mTASK predicts that CoNi2Cu(100) surface (I4/mmm) (t_film = 5.2 Å) has a magnetic moment of 0.85 μB/atom. HSE06 hybrid DFT gives VNi2Al(110) surface (P4/mmm) (t_film = 3.7 Å) a magnetic moment of 0.57 μB/atom. SOGGA predicts that CuAlF6(11-20) surface (R-3) (t_film = 9.7 Å) has a magnetic moment of 0.12 μB/atom. r2SCAN+rVV10 gives Zr2Co3Al(10-10) surface (P6_3/mmc) (t_film = 4.4 Å) a magnetic moment of 0.48 μB/atom. r2SCAN+rVV10 predicts that VMnAl2(110) surface (F-43m) (t_film = 8.3 Å) (remark: doubtful) has a magnetic moment of 0.24 μB/atom. HSE12s predicts that TaTi2O6(11-20) surface (P-31m) (t_film = 9.9 Å) has a magnetic moment of 0.11 μB/atom. DFT-LDA gives MnCoGe (P63/mmc) a magnetic moment of 0.90 μB/atom. Measurements on MnCoGe (P63/mmc) find a saturation moment per atom of 0.9267 μB (hexagonal Ni2In-type, literature measurement). DFT (PBEsol) gives the (001) surface of Ba2MnO4 (I4/mmm) (13.1 Å film) (remark: not the ground state) a magnetic moment of 0.43 μB/atom.